monoclinic AgGaTe2 [P21/c]
functional: HISS
calculated minimum direct band gap: 1.659 eV
measured: AgGaTe2 (chalcopyrite, I-42d): band gap = 1.31 eV (300 K, direct)

orthorhombic La5PdCu2 [Fmmm]
functional: r2SCAN+SOC
density of states within about 0.4 eV of the Fermi energy: 1.161 states/eV per atom

tetragonal Ca5Au4In(110) [P4/mmm], 10.1 Å thick layer
functional: HSE06
density of states within about 0.2 eV of the Fermi energy: 0.497 states/eV per atom

rhombohedral Ni2CuAl [R-3m]
functional: AM05
remark: doubtful: it includes the strain energy of another functional's geometry
ΔE_f: -0.07 eV/atom
measured: Ni2CuAl (alloy, Pm-3m): formation enthalpy = -155.6 kJ/mol (high-temperature direct reaction calorimetry)

monoclinic Na2Cu2ZrS4(010) [C2/m], 7.4 Å thick layer
functional: HSE06
E_vac − E_VBM: 5.51 eV

monoclinic ordered Ga0.25Al0.75Sb [Cm]
functional: r2SCAN
atomic volume: 29.4 Å³/atom

RbK2LaBr6 [R3]
functional: rev-vdW-DF2
calculated max. energy gap near E_F: 3.970 eV
calculated HOMO-LUMO gap: 3.970 eV

YHfIr2 [P4/mmm]
functional: WC
calculated band gap: 0.00 eV